DFT results

DFT (PBEsol) predicts that MoRuCo (Amm2) (-0.5% biaxial strain in the (001) plane) has an atomic volume of 12.7 Å3/atom.
PET-OMat-S (machine-learned potential) predicts that RbKLiP (P63mc) (remark: doubtful: it relaxed to a cell whose proportions differ from the given one's by over 8%) has an atomic volume of 33.4 Å3/atom.
r2SCAN meta-GGA gives SrInAlF6 (P312) an atomic volume of 17.5 Å3/atom.
r2SCAN+D3(BJ) predicts that Se₂W₅ (I4/mmm, no. 139) has an atomic volume of 17.2 Å3/atom.
Experimentally, H2La (Fm-3m) has a volume of 15.00 Å³/atom (diffraction). DFT (PBEsol) predicts that fluorite-type H₂La has an atomic volume of 14.6 Å3/atom.
DFT (PBEsol) gives Se₄Ti₅ (I4/m, no. 87) an atomic volume of 17.5 Å3/atom.
SevenNet-l3i5 (machine-learned potential) predicts that AgAsNP (C2, no. 5) has an atomic volume of 16.4 Å3/atom.
r2SCAN meta-GGA gives CaGeInPd (R3m, no. 160) an atomic volume of 23.4 Å3/atom.
Measurements on unstrained FRb (Fm-3m) find a volume of 22.43 Å³/atom (diffraction). DFT (PBEsol) gives rock-salt FRb (uniaxial strain ∥ [110]: -1%) an atomic volume of 21.9 Å3/atom.
WC gives AsGa₄NP₂ (P3m1, no. 156) an atomic volume of 18.8 Å3/atom.
In the lab, O4VY (I41/amd) shows a volume of 13.28 Å³/atom (diffraction). HSE06 hybrid DFT gives O₄VY (I4₁/amd, no. 141) an atomic volume of 13.3 Å3/atom.
Measurements on unstrained MoO3 (Pnma) find a volume of 12.68 Å³/atom (diffraction). BEEF-vdW predicts that MoO₃ (Cmcm, no. 63) (uniaxial strain ∥ [010]: +1%) (remark: doubtful: it relaxed to a cell whose proportions differ from the given one's by over 8%) has an atomic volume of 14.2 Å3/atom.